trigonal Sc₄In₂O₉ in P321 was studied in HSE, where its volume equals 12.0 Å³ per atom.

Within a learned potential, on a structure that the potential relaxed and DFT didn't, cubic Sc₃Se₃S in Pm-3m is found to have a volume by a learned potential, on a structure that it relaxed and DFT didn't of 21.18 Å³ per atom, a formation energy by a learned potential, on a structure that it relaxed and DFT didn't of -1.893 eV per atom and an energy above rivals by a learned potential, on a structure that it relaxed and DFT didn't of 114 meV per atom.

tetragonal Bi₂Se₂Cl₇ in P4/n was studied in r2SCAN+D4, where its net moment equals 0.00 μB per atom.

Within HSE06, on the structure from r2SCAN, NaRuO3 in Pnma is found to have an electronic permittivity of 11.18.

Within r²SCAN, orthorhombic BiScS₃ in Pnma is found to have an energy of formation of -1.29 eV per atom.

Within HSE, tetragonal Na₂Gd₃VW₄O₂₀ in I-4 is found to have a calculated band gap of 4.87 eV.

cubic HgGa₂O₄ in Fd-3m (compare: mixture) was studied in LDA, where its volume in LDA equals 11.37 Å³ per atom and its formation energy in LDA equals -1.688 eV per atom.

Within r²SCAN, orthorhombic Sc₅Si₂S₃ in Pmmn is found to have a phonon-limited resistivity at 300 K along the best direction in r2SCAN, with any correction for spin-orbit coupling of 32.39 μΩ cm.

Within HSE, tetragonal zircon bismuth vanadium tetraoxide in I4₁/amd is found to have a calculated least direct gap of 3.68 eV and a calculated band gap with spin-orbit coupling of 3.42 eV.

Within r²SCAN, Sc4C3 in I-43d is found to have a bulk modulus of 118 GPa. In experiments on it, the bulk modulus is 157 GPa.

Within r²SCAN, orthorhombic BiInWO₆ in Pna2₁ is found to have a density of 8.44 g/cm³, an energy above competing phases of 17 meV/atom and a cohesive energy of 5.21 eV/atom.

orthorhombic Rb₄Sr₃Bi(CO₃)₄SF₃ in Pmm2 was studied in HSE06 with spin-orbit coupling, where its band gap with spin-orbit coupling in HSE06 equals 0.85 eV, its spin splitting at the valence edge in HSE06 equals 170 meV, its linear coefficient of the valence edge's spin splitting in HSE06 equals 3.73 eV Å, its share of Rashba's pattern in the valence edge's spins in HSE06 equals 51 %, its share of the valence edge's spins on one axis in HSE06 equals 100 % and its overall share of the valence edge's spins on one axis in HSE06 equals 100 %.

Within HSE, 3C-carborundum is found to have a calculated least direct gap of 5.72 eV. Experimentally, it has a smallest direct gap of 6.0 eV (cubic, 300 K).

Within r2SCAN, for the best-conducting or the mean polarisation, orthorhombic W₃O₈ in Cmmm is found to have an energy of the lowest plasmon for the best-conducting or the mean polarisation of 2.43 eV.

tetragonal Sc₂ZrRu₃ in P4/mmm was studied in r²SCAN, where its energy of formation equals -0.67 eV per atom.

Within r²SCAN, tetragonal ZrNbSn in I4/mmm is found to have a shear modulus of 47 GPa and a Young's modulus of 125 GPa.

B1 magnesium telluride was studied in r2SCAN+rVV10, where its net moment equals 0.00 μB per atom.

PbCuScTe3 in Cmcm was studied in r2SCAN+rVV10, where its bulk modulus equals 50 GPa.

the orthorhombic dicesium telluride(001) surface in Pnma was studied in r2SCAN+rVV10, where its ionization potential equals 3.01 eV. In experiments on Cs2Te (Pnma), the ionisation energy is 3.5 eV (photoemission threshold).

TiTeCl3F5 in Cm was studied in at 0 K, r2SCAN+D3, where its largest clamped Pockels coefficient r equals 22.39 pm/V, its largest clamped n³r equals 121.2 pm/V and its largest clamped n³r over the permittivity along the field equals 10.28 pm/V.

Within r²SCAN, rock-salt barium monotelluride in Fm-3m is found to have a density of 4.99 g/cm³, an energy above competing phases of -312 meV/atom and a cohesive energy of 4.27 eV/atom. In experiments on it, the density is 5.13 g/cm³ (298 K) and the cohesive energy is 707 kJ/mol (heats of formation).

calcite-type AlBO3 in R-3c was studied in r²SCAN, where its density equals 3.61 g/cm³, its energy above competing phases equals 2 meV/atom and its cohesive energy equals 6.60 eV/atom.

Within r2SCANh, of the electrons alone, at long wavelengths, tetragonal yttrium oxytelluride in I4/mmm is found to have a birefringence of 0.278 and a refractive index of 2.450.

Within r²SCAN, Li6RhH8 in Fm-3m is found to have a net moment of 0.00 μB per atom.